Calculated properties

Formula, Symmetry, System, Functional, Result, experiment
CoMo, No. 51, -, r2SCAN, D(E) averaged from about 0.4 eV below to about 0.4 eV above EF 0.925 states/eV per atom, -
AlB2-type B2Cr, -, [0001] axis strained uniaxially by +1%, rVV10, D(E) averaged from about 0.4 eV below to about 0.4 eV above EF 0.716 states/eV per atom; maximum local spin moment 1.387 μ_B; energy relative to the unstrained structure 0.786 meV/atom; uniaxial stress (tension positive) 3.183 GPa, "unstrained B2Cr (hexagonal C32 (AlB2-type), P6/mmm): ordered moment = 0.5 μB (single crystal, for Cr, neutron scattering)"